Calculated properties

HSE06 hybrid DFT predicts that Mn4FeRu3Ni4Sn4 in P-43m has a calculated band gap of 0.00 eV. r2SCAN meta-GGA gives Ti₂Nb₂WRu₃ in #99 a calculated band gap of 0.00 eV. HSE06+D3(BJ) gives Hf₂NbS₃Te₃ in #156 a calculated band gap of 0.00 eV. HSE06 hybrid DFT gives C12H8Br2AuN4 in P-1 a calculated band gap of 0.00 eV. HSE06 hybrid DFT predicts that Mg₂TaN₃ in #15 (+1.5% [010] uniaxial strain) has a calculated band gap of 2.65 eV. GLLB-SC gives Cu₂ZnO₄ in #88 (ε_biax = +2.4% in the (001) plane) a calculated band gap of 1.04 eV. DFT-LDA gives Ni5InP in P4/mmm a calculated band gap of 0.00 eV. HSE06 hybrid DFT predicts that CdGeTe in #156 has a calculated band gap of 0.00 eV. HSE06 hybrid DFT gives Si4Ge3Sn in Amm2 (at 2 GPa) a calculated band gap of 0.51 eV. GGA-PBEsol gives BaHSeBr in #186 a calculated band gap of 2.81 eV. TASK predicts that ordered Mg₀.₂Cd₀.₄Hg₀.₄S in #160 (at 8 gigapascals) has a calculated band gap of 1.68 eV. DSH predicts that delafossite AgAlO2 in R-3m has a calculated band gap of 3.34 eV. In experiments on AgAlO2 (R-3m), the optical gap is 3.6 eV (powder, diffuse reflectance). HSE06 hybrid DFT predicts that NbMo2Te6 in C2/m has a calculated band gap of 0.00 eV. TASK gives W2VCo2Si4 in P3m1 a calculated band gap of 0.00 eV. GGA-PBEsol gives RuNi₂Ge₄ in #166 a calculated band gap of 0.00 eV. HSE06 hybrid DFT gives KLiZn₃O₄ in #8 (ε_biax = +1% in the (001) plane) a calculated band gap of 3.33 eV.